Calculated properties

[PBEsol] Cs₂Zn₂BiP [P-6m2]: elastic stiffness constant C44 = 12.40 GPa, Hill-averaged Poisson ratio = 0.264, polycrystalline longitudinal elastic wave velocity vl = 3.016 km s⁻¹, transverse sound velocity vt of the polycrystalline aggregate = 1.709 km s⁻¹, elastic Debye temperature θD = 176.5 K
[MACE-MPA-0 (machine-learned potential)] CsHBr₂ [I4/mcm], on the lattice of TlHBr2: elastic stiffness constant C44 = 7.19 GPa, Hill-averaged Poisson ratio = 0.352, polycrystalline longitudinal elastic wave velocity vl = 2.860 km s⁻¹, transverse sound velocity vt of the polycrystalline aggregate = 1.366 km s⁻¹, elastic Debye temperature θD = 146.4 K
[PET-OMat-S (machine-learned potential)] Mg₂Hg₂S₃Se [R3m]: elastic stiffness constant C44 = 14.57 GPa, Hill-averaged Poisson ratio = 0.349, polycrystalline longitudinal elastic wave velocity vl = 3.773 km s⁻¹, transverse sound velocity vt of the polycrystalline aggregate = 1.819 km s⁻¹, elastic Debye temperature θD = 205.9 K
[PET-MAD-S 1.6 (machine-learned potential)] Ag₂CuNTe₄ [I-4] (remark: doubtful: it relaxed to a cell whose proportions differ from the given one's by over 8%): elastic stiffness constant C44 = 19.28 GPa, Hill-averaged Poisson ratio = 0.370, polycrystalline longitudinal elastic wave velocity vl = 3.376 km s⁻¹, transverse sound velocity vt of the polycrystalline aggregate = 1.533 km s⁻¹, elastic Debye temperature θD = 175.0 K
[optB86b-vdW] vanadium nitride [I4₁md]: elastic stiffness constant C44 = 254.2 GPa, Hill-averaged Poisson ratio = 0.181, polycrystalline longitudinal elastic wave velocity vl = 10.69 km s⁻¹, transverse sound velocity vt of the polycrystalline aggregate = 6.674 km s⁻¹, elastic Debye temperature θD = 1073 K; vs experiment: VN (Fm-3m): Poisson's ratio = 0.256 (film, VRH average of measured elastic constants); VN (NaCl type, Fm-3m): Debye temperature = 527 K (298 K, diffraction, X-ray Debye-Waller factors)
[MACE-MPA-0 (machine-learned potential)] ScPt₅Sb [P4/mmm]: elastic stiffness constant C44 = 70.20 GPa, Hill-averaged Poisson ratio = 0.341, polycrystalline longitudinal elastic wave velocity vl = 4.117 km s⁻¹, transverse sound velocity vt of the polycrystalline aggregate = 2.024 km s⁻¹, elastic Debye temperature θD = 259.7 K
[r²SCAN] B2 HfRu [Pm-3m]: elastic stiffness constant C44 = 87.51 GPa, Hill-averaged Poisson ratio = 0.280, polycrystalline longitudinal elastic wave velocity vl = 5.085 km s⁻¹, transverse sound velocity vt of the polycrystalline aggregate = 2.812 km s⁻¹, elastic Debye temperature θD = 364.4 K
[MACE-MPA-0 (machine-learned potential)] SbNi₂GaO₆ [R3]: elastic stiffness constant C44 = 75.39 GPa, Hill-averaged Poisson ratio = 0.307, polycrystalline longitudinal elastic wave velocity vl = 6.845 km s⁻¹, transverse sound velocity vt of the polycrystalline aggregate = 3.609 km s⁻¹, elastic Debye temperature θD = 545.6 K
[MACE-MPA-0 (machine-learned potential)] H4SnNBr3 [R3]: elastic stiffness constant C44 = 3.62 GPa, Hill-averaged Poisson ratio = 0.343, polycrystalline longitudinal elastic wave velocity vl = 2.287 km s⁻¹, transverse sound velocity vt of the polycrystalline aggregate = 1.118 km s⁻¹, elastic Debye temperature θD = 130.9 K
[SevenNet-l3i5 (machine-learned potential)] CsPdO₆Br [P312], on the lattice of CsPdO6I: elastic stiffness constant C44 = 6.86 GPa, Hill-averaged Poisson ratio = 0.307, polycrystalline longitudinal elastic wave velocity vl = 3.691 km s⁻¹, transverse sound velocity vt of the polycrystalline aggregate = 1.949 km s⁻¹, elastic Debye temperature θD = 245.5 K
[PET-OMat-S (machine-learned potential)] Cu₄AgAl₅ [P4/mmm], on the lattice of Cu4NiAl5: elastic stiffness constant C44 = 59.97 GPa, Hill-averaged Poisson ratio = 0.423
[PET-OMAD-S (machine-learned potential)] Ga₂AlAs₂Bi [P3m1], on the lattice of Ga2AlAs2Sb: elastic stiffness constant C44 = 23.46 GPa, Hill-averaged Poisson ratio = 0.317, polycrystalline longitudinal elastic wave velocity vl = 4.062 km s⁻¹, transverse sound velocity vt of the polycrystalline aggregate = 2.103 km s⁻¹, elastic Debye temperature θD = 240.6 K